Calculated properties

- Mn2Fe3Co3 (Pmmm, orthorhombic): DFT (r2SCAN) volume 11.8 Å³ per atom
- CuB3S4 (C2/m, monoclinic): DFT (r2SCAN) volume 14.4 Å³ per atom
- RbK2Bi3S6 (P-3m1, trigonal): r²SCAN+rVV10 volume 27.3 Å³ per atom
- NaSrBi (P-62m): DFT (r2SCAN) volume 33.6 Å³ per atom
- Si3O6S (Cm, monoclinic), no spin: r²SCAN+rVV10 volume 17.0 Å³ per atom
- SmAl2C2 (Pnma, orthorhombic): DFT (r2SCAN) volume 13.0 Å³ per atom
- B6Sb (R-3m, rhombohedral): r²SCAN+rVV10 volume 10.3 Å³ per atom
- copper vanadium selenide (Cu3VSe4) (P-43m, cubic): DFT (r2SCAN) volume 21.7 Å³ per atom
- TlSr6Ag3Te14 (P6_3/mcm, hexagonal): r²SCAN+rVV10 volume 32.1 Å³ per atom
- cupric oxide (CuO) (P4_2/mmc, tetragonal): r²SCAN+U volume 10.8 Å³ per atom [experiment: CuO (C2/c): volume 10.13 Å³/atom (diffraction)]
- spinel tricobalt tetrasulfide: DFT (r2SCAN) volume 15.1 Å³ per atom [experiment: volume 14.91 Å³/atom (diffraction)]
- Na4F (R-3m, rhombohedral): DFT (r2SCAN) volume 25.7 Å³ per atom